According to DFT-LDA, Pt2CdSe3 [P-3m1] has an atomic volume of 20 Å^3/atom. According to DFT (PBE), monoclinic Zr2TiPtSi4 [Pm] (+2% equibiaxial strain in (100)) has an atomic volume of 17 Å^3/atom. At the PET-MAD-S 1.6 (machine-learned potential) level, Ga2Al2GeO8 [C2/m] shows an atomic volume of 10 Å^3/atom. According to DFT (PBEsol), tetragonal MgSc2Ga2 [P4/mbm] (+1% equibiaxial strain in (001)) has an atomic volume of 19 Å^3/atom. In the lab, unstrained MgSc2Ga2 (P4/mbm) shows a volume of 20.07 Å³/atom (293 K, diffraction). According to PET-OMAD-S (machine-learned potential), orthorhombic VW3 [Cmmm] (+0.8% equibiaxial strain in (010)) has an atomic volume of 15 Å^3/atom. At the PET-MAD-S 1.6 (machine-learned potential) level, monoclinic Ga5AlN6 [Cm] (at 7.5 GPa) shows an atomic volume of 11 Å^3/atom. According to DFT (PBEsol), HfTaTiSi6 [P2] has an atomic volume of 15 Å^3/atom. According to revPBE+D3, Zn2SSe [P-4m2] (+0.8% biaxial strain in the (110) plane) has an atomic volume of 21 Å^3/atom. According to rev-vdW-DF2, orthorhombic InGa2P3 [Imm2] has an atomic volume of 23 Å^3/atom. At the DFT (PBEsol) level, HfTaV2Si4 [Pmmm] shows an atomic volume of 14 Å^3/atom. According to MACE-MPA-0 (machine-learned potential), orthorhombic TiPdSi2 [Pmn2_1] has an atomic volume of 14 Å^3/atom. At the DFT (PBEsol) level, Y2SiGeO7 [Cm] shows an atomic volume of 13 Å^3/atom. At the DFT (PBEsol) level, tetragonal HfSi4C3Ge2 [I-4m2] shows an atomic volume of 15 Å^3/atom. According to DFT-LDA, monoclinic Ti3SnO8 [C2/m] (-1.2% equibiaxial strain in (001)) has an atomic volume of 10 Å^3/atom. According to MACE-MPA-0 (machine-learned potential), thortveitite-type Cd2As2O7 (ε_[001] = -1.2%, uniaxial) has an atomic volume of 14 Å^3/atom. Experimentally, unstrained Cd2As2O7 (C2/m) has a volume of 13.55 Å³/atom (293 K, diffraction). At the PET-OMAD-S (machine-learned potential) level, Sn3Si7 [R3m] (-3% biaxial strain in the (0001) plane) shows an atomic volume of 23 Å^3/atom. At the MACE-MPA-0 (machine-learned potential) level, monoclinic TiSiO4 [P2] (at 5 GPa) shows an atomic volume of 14 Å^3/atom. At the r2SCAN meta-GGA level, tetragonal BiO2 [P4_2/mnm] (ε_[001] = +2.4%, uniaxial) shows an atomic volume of 15 Å^3/atom. In the lab, unstrained BiO2 (P21/m) shows a volume of 23.80 Å³/atom (298 K, diffraction). At the DFT (PBEsol) level, h-MgO (at 8 GPa) shows an atomic volume of 10 Å^3/atom. In experiments on MgO (Fm-3m) at ambient pressure, the volume is 9.44 Å³/atom (diffraction). According to DFT (PBEsol), tetragonal YHfCu2Si4 [P4mm] has an atomic volume of 16 Å^3/atom. At the revPBE+D3(BJ) level, rocksalt AgCl [Fm-3m] shows an atomic volume of 21 Å^3/atom. Experimentally, AgCl (Fm-3m) has a volume of 21.33 Å³/atom (diffraction). At the rev-vdW-DF2 level, hexagonal WReTe4 [P-6m2] shows an atomic volume of 26 Å^3/atom. According to rev-vdW-DF2, hexagonal InS [P6_3/mmc] has an atomic volume of 27 Å^3/atom. In experiments on InS (Pnnm), the volume is 23.29 Å³/atom (diffraction). At the PET-MAD-S 1.6 (machine-learned potential) level, zincblende GaSb [F-43m] shows an atomic volume of 29 Å^3/atom. At the r2SCAN+D3(BJ) level, TiSi2O6 [C2] shows an atomic volume of 14 Å^3/atom. At the PBE+U level, LiGd2RuO6 [P21/c] shows an atomic volume of 12 Å^3/atom. At the DFT (PBEsol) level, tetragonal ordered RuGe0.5Si0.5 [P4/mmm] (-2% equibiaxial strain in (110)) shows an atomic volume of 13 Å^3/atom. According to DFT (PBEsol), tetragonal RhAuPb4 [I422] has an atomic volume of 23 Å^3/atom. According to DFT (PBEsol), orthorhombic AlGa2P3 [Imm2] (at 8 GPa) has an atomic volume of 19 Å^3/atom. At the DFT (PBE) level, tetragonal SrPbTi2O6 [I-42m] shows an atomic volume of 12 Å^3/atom. At the PBE+D3(BJ) level, CuAlOSe [Pmm2] shows an atomic volume of 18 Å^3/atom. According to DFT (PBE), rocksalt VN [Fm-3m] has an atomic volume of 9 Å^3/atom. When it is measured, the volume is 8.79 Å³/atom (diffraction).